Simulation summary

AgIn3 (space group P6_3/mmc, hexagonal) / LDA (remark: doubtful: it includes the strain energy of another functional's geometry) / formation energy per atom 0.12 eV/atom
Al3Pt2 (space group P-3m1, trigonal) / PBEsol (remark: doubtful: it includes the strain energy of another functional's geometry) / formation energy per atom -0.99 eV/atom; vs measured: formation enthalpy = -475 kJ/mol, or -0.9846 eV/atom (quoted from the de Boer and Pretorius compilations)
alpha-CsPbI3 (space group Pm-3m, cubic) / PBEsol / formation energy per atom -1.17 eV/atom; vs measured: CsPbI3 (Pnma): formation enthalpy = -538.9 kJ/mol (solution calorimetry in DMSO)
SnSeTe, 2D sheet / PW91 / formation energy per atom 0.02 eV/atom
ordered Ta0.5Nb0.5C (space group P-6m2, hexagonal) / PBEsol / formation energy per atom -0.23 eV/atom
cubic HfO2 (space group Fm-3m, cubic) / LDA / formation energy per atom -3.96 eV/atom; vs measured: HfO2 (monoclinic, P21/c): formation enthalpy = -1144.7 kJ/mol (298 K)
Nd2CuO4 (space group I4/mmm, tetragonal) / PBE / formation energy per atom -2.45 eV/atom
ordered AlSe0.5S0.5 (space group P-6m2, hexagonal) / PBE+D4 / formation energy per atom -0.81 eV/atom
beta-quartz GeO2 (space group P6222) / PBE+D3(BJ) (remark: doubtful: it includes the strain energy of another functional's geometry) / formation energy per atom -1.51 eV/atom; vs measured: GeO2 (phase not stated): formation enthalpy = -138.7 kcal/mol, or -2.005 eV/atom (crystalline)
In4Al2Sb3As3 (space group Pmm2) / PBE (remark: doubtful: it includes the strain energy of another functional's geometry) / formation energy per atom -0.20 eV/atom
Pb2SnTiO6 (space group P4/mmm, tetragonal) / SevenNet-0 (machine-learned potential) / formation energy per atom -1.86 eV/atom
CaAl2ZrO6 (space group R32) / PBEsol (remark: doubtful: it includes the strain energy of another functional's geometry) / formation energy per atom -3.13 eV/atom
TiWNb3Ru5 (space group Pm, monoclinic) / SevenNet-l3i5 (machine-learned potential) / formation energy per atom -0.27 eV/atom
CsBiO2 (space group P4mm, tetragonal) / MACE-MPA-0 (machine-learned potential) / formation energy per atom -1.24 eV/atom
In2GeHfO7 (space group Cm, monoclinic) / RPBE (remark: doubtful: it includes the strain energy of another functional's geometry) / formation energy per atom -1.87 eV/atom
TiMo (space group Cmmm, orthorhombic) / r2SCAN / formation energy per atom -0.07 eV/atom
Sc2TaNbN4 (space group P3m1, trigonal), ordered P3m1 structure with 30% unlike-atom pairs / PBE / formation energy per atom -1.57 eV/atom
ordered Mg0.125Zn0.875S (space group Pm, monoclinic) / PBE (remark: doubtful: it includes the strain energy of another functional's geometry) / formation energy per atom -0.89 eV/atom
cubic CsPbCl3 (space group Pm-3m) / PBE / formation energy per atom -1.56 eV/atom
SrCaPt6O8 (space group Pm-3, cubic) / r2SCAN (remark: doubtful: it includes the strain energy of another functional's geometry) / formation energy per atom -1.25 eV/atom
ordered Ga0.5Al0.5N (space group P2/m, monoclinic) / MACE-MPA-0 (machine-learned potential) / formation energy per atom -0.62 eV/atom
TiSn4S9Se (space group P3m1) / r2SCAN (remark: doubtful: it includes the strain energy of another functional's geometry) / formation energy per atom -0.66 eV/atom
In2AlGaSbAs3 (space group R3m, rhombohedral) / PBE / formation energy per atom -0.24 eV/atom
Cs3Ag2Cl5 (space group P4/mmm, tetragonal) / LDA (remark: doubtful: it includes the strain energy of another functional's geometry) / formation energy per atom -1.27 eV/atom
InGa4AlP6 (space group P3m1, trigonal) / PET-MAD-S 1.6 (machine-learned potential) / formation energy per atom -0.50 eV/atom
NiTiSb (space group F-43m, cubic) / PET-OMat-S (machine-learned potential) / formation energy per atom -0.50 eV/atom
ZrSn2S6, 2D sheet / PBE / formation energy per atom -0.71 eV/atom
HfTiC (space group R3m, rhombohedral) / LDA (remark: doubtful: it includes the strain energy of another functional's geometry) / formation energy per atom -0.66 eV/atom
ZrFe6Sn6 (space group P6/mmm, hexagonal) / PBE / formation energy per atom -0.07 eV/atom
CdCrGe (space group Pnma, orthorhombic) / PBE / formation energy per atom 0.22 eV/atom
LiLaZrTiO6 (space group P2/m) / MACE-MPA-0 (machine-learned potential) / formation energy per atom -3.17 eV/atom
CoPd3Ge2 (space group Amm2, orthorhombic) / PBE / formation energy per atom -0.08 eV/atom